YTaN2O [Ima2, orthorhombic] by PBEsol -> density 8.519 g/cm^3, nearest-neighbor distance averaged over all atoms 2.072 Å, lattice parameter a 7.770 Å, cell length b 5.586 Å, unit cell dimension c 5.638 Å, closest interatomic contact involving tantalum 2.005 Å
BaNaBiS3 [P2_1/m, monoclinic], on the lattice of BaAgBiS3 by HSE06 -> theoretical band gap Eg 2.26 eV
Fe4PtPdNi2 [Cmmm, orthorhombic], at 5 GPa by PBEsol -> distance from Pt to its farthest first-shell neighbor 2.596 Å, ΔV/V0 -2.162 %
Ir3Co4Pt [P4mm, tetragonal] by MACE-MPA-0 (machine-learned potential) -> elastic modulus C44 148.9 GPa, Poisson's ratio (Hill) 0.301, speed of sound (longitudinal, polycrystalline) 5.208 km s⁻¹, speed of sound (shear waves, polycrystal) 2.781 km s⁻¹, θD^el 393.3 K
Ta5Au [C2/m, monoclinic] by PET-MAD-S 1.6 (machine-learned potential) -> cell volume per atom 17.8 Å³/atom
MoCr4In [F-43m, cubic], on the lattice of MoCr4Al by LDA -> DOS near EF (about ±0.2 eV) 0.693 states/eV per atom
L10 CoPt [P4/mmm] by PBEsol+SOC -> DOS near EF (about ±0.2 eV) 1.158 states/eV per atom, highest spin magnetic moment among all atomic sites 1.792 μ_B, largest orbital moment magnitude on any atom 0.088 μ_B; vs expt.: ordered moment = 1.7 μB (for Co, on a powder)
Ru7Co [Fm-3m], -0.8% biaxial strain in the (001) plane by r²SCAN -> cell volume per atom 13.0 Å³/atom
Ca2CrO4 [I4/mmm, tetragonal], +1.5% shear strain between [110] and [001] by LDA -> net magnetization 0.26 Bohr magnetons per atom
Po3Bi2 [R-3m, rhombohedral] by r2SCAN+D3(BJ) -> cell volume per atom 36.7 Å³/atom
Sn5STe4 [R-3m], at 4 GPa by r²SCAN -> cell volume per atom 28.4 Å³/atom
Ni3Ag [Pm-3m, cubic] by PBEsol -> lowest optical phonon frequency at Γ (imaginary shown as negative) 144.7 cm^-1